{"compound": "EuPd2Ge2", "space_group": "No. 129", "system": "under biaxial strain of -0.75% in the (110) plane", "method": "DFT-PBE", "lattice constant a [Å]": 4.371, "lattice constant c [Å]": 10.21, "density [g/cm³]": 8.690, "mean distance to the nearest neighbour [Å]": 2.673, "shortest distance from Eu to its first shell of neighbours [Å]": 3.290, "longest distance from Eu to its first shell of neighbours [Å]": 3.386}
{"compound": "ordered GeS0.5Te0.5", "space_group": "No. 160", "system": "under biaxial strain of +1.5% in the (10-10) plane", "method": "MACE-MPA-0 (machine-learned potential)", "energy relative to the unstrained cell [meV/atom]": 1.279, "mean in-plane stress, positive in tension [GPa]": 0.561}
{"compound": "L10 NiCu", "space_group": "No. 123", "system": "ε_[110] = -0.5%, uniaxial", "method": "PET-OMat-S (machine-learned potential)", "energy relative to the unstrained cell [meV/atom]": 0.076, "uniaxial stress, positive in tension [GPa]": -0.459}
{"compound": "AuPtCd2Pb2", "space_group": "No. 22", "method": "SevenNet-l3i5 (machine-learned potential)", "energy of formation [eV per atom]": -0.17}
{"compound": "ScSi2NbO8", "space_group": "No. 119", "system": "under biaxial strain of -3.6% in the (110) plane", "method": "LAK", "mean electron mass [electron masses]": 1.81}
{"compound": "HfTiO4", "space_group": "Pmmm", "system": "+2.25% shear strain between [100] and [010]", "method": "PET-MAD-S 1.6 (machine-learned potential)", "energy relative to the unstrained cell [meV/atom]": 2.081, "shear stress [GPa]": 2.566}
{"compound": "Li7BiO6", "space_group": "No. 146", "system": "in the unit cell of Li7NbO6", "method": "DFT-PBEsol", "bulk modulus [GPa]": 113}
{"compound": "AgAuO", "space_group": "No. 67", "method": "PBE+D4", "volume [Å³ per atom]": 17.5}
{"compound": "TaNb2N3", "space_group": "No. 12", "system": "pressurized to 15 GPa", "method": "DFT (r2SCAN)", "lattice constant a [Å]": 13.47, "lattice constant b [Å]": 3.049, "lattice constant c [Å]": 6.146, "density [g/cm³]": 10.95, "mean distance to the nearest neighbour [Å]": 2.131, "shortest distance from Ta to its first shell of neighbours [Å]": 2.066}
{"compound": "indium monotelluride", "space_group": "No. 194", "system": "ε_[11-20] = +0.75%, uniaxial", "measured": "unstrained InTe (Fm-3m): volume 29.22 Å³/atom (diffraction)", "method": "PBE+D3(BJ)", "volume [Å³ per atom]": 35.6}
{"compound": "CdZnSnO4", "space_group": "No. 51", "system": "under biaxial strain of -1.6% in the (001) plane", "method": "vdW-DF-cx", "volume [Å³ per atom]": 13.0}
{"compound": "ZrMnCu2", "space_group": "No. 99", "method": "DFT (LDA)", "density of states within about 0.4 eV of the Fermi level [states/eV per atom]": 0.948, "spin polarisation near the Fermi level [%]": -28.18, "largest spin moment on one atom [μB]": 3.165}